Calculated properties

We ran r2SCAN on platinum incorporated on the nickel sublattice (next to 1 Bi, 3 Sb and 4 Sc) in rhombohedral scandium nickel bismuth antimonide (Sc2Ni2BiSb) (space group R3m) (1 out of 8) and found that its lattice parameter a is 4.373 Å, its length of lattice vector c is 21.47 Å, its average nearest-neighbor distance at the 8-coordinate dopant site is 2.731 Å and its ΔV/V (per-atom volumes) is 1.901 %.

When nitrogen incorporated on the oxygen sublattice in orthorhombic AuLaOS (space group Cmme) (1 out of 8) is calculated with r2SCAN, the lattice parameter a is 5.916 Å, the length of lattice vector b is 5.813 Å, the length of lattice vector c is 9.174 Å, the average nearest-neighbor distance at the 4-coordinate dopant site is 2.348 Å and the ΔV/V (per-atom volumes) is 0.922 %.

When boron incorporated on the germanium sublattice in tetragonal HgGeSb2 (space group I-42d) (25% B substitution) is calculated with r2SCAN, the lattice parameter a is 6.274 Å, the length of lattice vector c is 12.04 Å, the average nearest-neighbor distance at the 4-coordinate dopant site is 2.329 Å and the ΔV/V (per-atom volumes) is -6.061 %.

When tetragonal intermetallic TaRh2Ni (space group I4/mmm) is calculated with r2SCAN, the lattice parameter a is 3.905 Å, the length of lattice vector c is 7.287 Å, the ρ is 13.31 g/cm³, the average nearest-neighbour interatomic distance is 2.670 Å and the minimum nearest-neighbour distance is 2.670 Å.

When tin incorporated on the antimony sublattice (site 4 of 4) in orthorhombic AlGa5As2Sb4 (space group Pmm2) (1 out of 8) is calculated with r2SCAN, the lattice parameter a is 4.227 Å, the length of lattice vector b is 4.193 Å, the length of lattice vector c is 18.17 Å, the average nearest-neighbor distance at the 4-coordinate dopant site is 2.636 Å and the ΔV/V (per-atom volumes) is 0.008 %.

We ran r2SCAN on cadmium incorporated on the indium sublattice (site 1 of 7) in rhombohedral In7P4As3 (space group R3m) (1 out of 21) and found that its lattice parameter a is 4.233 Å, its length of lattice vector c is 72.66 Å, its average nearest-neighbor distance at the 4-coordinate dopant site is 2.598 Å and its ΔV/V (per-atom volumes) is -0.173 %.

We ran r2SCAN on wurtz-kesterite SnZnLi2S4 and found that its lattice parameter a is 6.393 Å, its length of lattice vector b is 6.732 Å and its length of lattice vector c is 10.21 Å.

When tetragonal intermetallic YbRhIn5 (space group P4/mmm) is calculated with r2SCAN, the lattice parameter a is 4.621 Å and the length of lattice vector c is 7.452 Å. Experimentally, it has a = 4.595, c = 7.442 Å (diffraction).

We ran HSE06 on monoclinic Ti3SiO8 (space group Cm) and found that its lattice parameter a is 11.89 Å, its length of lattice vector b is 3.651 Å and its length of lattice vector c is 6.383 Å.

When selenium incorporated on the oxygen sublattice in rhombohedral strontium nickel oxide (Sr4NiO6) (space group R-3c) (8.33% Se substitution) is calculated with r2SCAN, the lattice parameter a is 9.899 Å, the length of lattice vector c is 12.20 Å, the mean nearest-neighbor distance dNN of the dopant site is 1.963 Å and the ΔV/V (per-atom volumes) is 7.266 %.

We ran r2SCAN on Ta substituting for In in chalcopyrite CuInSe2 (space group I-42d) (1 in 8) and found that its lattice parameter a is 5.793 Å, its length of lattice vector c is 11.65 Å, its average nearest-neighbor distance at the 4-coordinate dopant site is 2.521 Å and its ΔV/V (per-atom volumes) is -0.530 %.

We ran r2SCAN on chromium incorporated on the aluminum sublattice in γ-AlTi (space group P4/mmm) (1 out of 16) and found that its lattice parameter a is 2.822 Å, its length of lattice vector c is 3.998 Å, its average nearest-neighbor distance at the 12-coordinate dopant site is 2.750 Å and its ΔV/V (per-atom volumes) is -0.796 %.

We ran r2SCAN on Zr2Pd2Cu2GaAl (space group P-4m2) and found that its lattice parameter a is 4.454 Å and its length of lattice vector c is 6.352 Å.

When Si substituting for Ga (6-fold site) in SrNiGa3 (space group I4mm) (16.7% Si) is calculated with r2SCAN, the lattice parameter a is 4.258 Å, the length of lattice vector c is 10.34 Å, the average nearest-neighbor distance at the 2-coordinate dopant site is 2.304 Å and the ΔV/V (per-atom volumes) is -1.872 %.

We ran PBEsol on Fe3Co4Al (space group P4/mmm) and found that its lattice parameter a is 3.969 Å and its length of lattice vector c is 5.626 Å.

We ran r2SCAN on triclinic intermetallic Rh2Cu5 (space group P-1) and found that its lattice parameter a is 4.456 Å, its length of lattice vector b is 6.142 Å and its length of lattice vector c is 6.738 Å.

We ran r2SCAN on cubic iridium platinum germanide (IrPtGe) (space group F-43m) and found that its lattice parameter a is 5.769 Å.

When Cr substituting for In (site 1 of 2) in bixbyite In2O3 (space group Ia-3) (1 in 16) is calculated with r2SCAN, the lattice parameter a is 10.10 Å, the average nearest-neighbor distance at the 6-coordinate dopant site is 2.035 Å and the ΔV/V (per-atom volumes) is -1.624 %.

When niobium incorporated on the bismuth sublattice (site 1 of 3) in nevskite (BiSe) (space group P-3m1) (1 out of 18) is calculated with r2SCAN+D3(BJ), the lattice parameter a is 4.186 Å, the length of lattice vector c is 23.38 Å, the average nearest-neighbor distance at the 6-coordinate dopant site is 2.710 Å and the ΔV/V (per-atom volumes) is -1.326 %.

We ran PBEsol on silver incorporated on the gold sublattice in cubic intermetallic TmNi4Au (space group F-43m) (1 out of 4) and found that its lattice parameter a is 6.845 Å, its average nearest-neighbor distance at the 16-coordinate dopant site is 2.872 Å and its ΔV/V (per-atom volumes) is 0.069 %.

When molybdenum incorporated on the tungsten sublattice in trigonal scandium indium tungsten oxide (ScInW2O8) (space group P-3m1) (25% Mo substitution) is calculated with HSE06, the lattice parameter a is 5.836 Å, the length of lattice vector c is 7.566 Å, the average nearest-neighbor distance at the 4-coordinate dopant site is 1.755 Å and the ΔV/V (per-atom volumes) is -0.291 %.

When Ba2TiNbO6 (space group P4/mmm) is calculated with r2SCAN, the lattice parameter a is 4.052 Å, the length of lattice vector c is 8.103 Å, the ρ is 6.382 g/cm³, the average nearest-neighbour interatomic distance is 2.181 Å and the mean interatomic distance between barium and its 12 nearest neighbouring atoms is 2.866 Å.

We ran r2SCAN on cadmium incorporated on the indium sublattice in rhombohedral ordered In0.5Ga0.5P (space group R-3m) (1 out of 8) and found that its lattice parameter a is 3.974 Å, its length of lattice vector c is 40.34 Å, its average nearest-neighbor distance at the 4-coordinate dopant site is 2.538 Å and its ΔV/V (per-atom volumes) is -0.564 %.

We ran r2SCAN on tungsten incorporated on the molybdenum sublattice in cubic intermetallic TaMoFe4 (space group F-43m) (1 out of 4) and found that its lattice parameter a is 6.818 Å, its average nearest-neighbor distance at the 16-coordinate dopant site is 2.856 Å and its ΔV/V (per-atom volumes) is -0.158 %.

When V substituting for Si (site 1 of 2) in SiO2 (space group C2/c) (16.7% V) is calculated with HSE06, the lattice parameter a is 14.26 Å, the length of lattice vector b is 5.015 Å, the length of lattice vector c is 9.147 Å, the average nearest-neighbor distance at the 4-coordinate dopant site is 1.762 Å and the ΔV/V (per-atom volumes) is 3.911 %.

We ran r2SCAN on orthorhombic scandium silver titanium sulfide (ScAgTiS4) (space group Imma) and found that its lattice parameter a is 7.287 Å, its length of lattice vector b is 7.555 Å and its length of lattice vector c is 10.50 Å.

When FrBe2BO3F2 (space group R32) is calculated with r2SCAN, the lattice parameter a is 4.464 Å and the length of lattice vector c is 22.03 Å.

When cadmium incorporated on the indium sublattice in monoclinic InAsS (space group P2_1/m) (1 out of 8) is calculated with PBEsol, the lattice parameter a is 3.988 Å, the length of lattice vector b is 3.782 Å, the length of lattice vector c is 8.502 Å, the average nearest-neighbor distance at the 6-coordinate dopant site is 2.741 Å and the ΔV/V (per-atom volumes) is 0.578 %.

We ran r2SCAN on Ag substituting for Zn in ZnO (space group P3m1) (1 in 18) and found that its lattice parameter a is 3.252 Å, its length of lattice vector c is 5.271 Å, its average nearest-neighbor distance at the 4-coordinate dopant site is 2.217 Å and its ΔV/V (per-atom volumes) is 1.559 %.

When cadmium incorporated on the indium sublattice in orthorhombic yttrium scandium indium nitride (YSc2InN4) (space group Cmmm) (1 out of 6) is calculated with r2SCAN, the lattice parameter a is 6.512 Å, the length of lattice vector b is 9.363 Å, the length of lattice vector c is 3.300 Å, the average nearest-neighbor distance at the 6-coordinate dopant site is 2.363 Å and the ΔV/V (per-atom volumes) is 0.148 %.

We ran HSE06 on gallium incorporated on the silicon sublattice in thortveitite-type In2Si2O7 (1 out of 8) and found that its lattice parameter a is 6.558 Å, its length of lattice vector b is 8.752 Å, its length of lattice vector c is 4.796 Å, its average nearest-neighbor distance at the 4-coordinate dopant site is 1.826 Å and its ΔV/V (per-atom volumes) is 1.683 %.

We ran PBEsol on vanadium incorporated on the manganese sublattice in tetragonal manganese boride (Mn2B) (space group I4/mcm) (1 out of 16) and found that its lattice parameter a is 5.018 Å, its length of lattice vector c is 4.098 Å, its average nearest-neighbor distance at the 15-coordinate dopant site is 2.468 Å and its ΔV/V (per-atom volumes) is 1.187 %.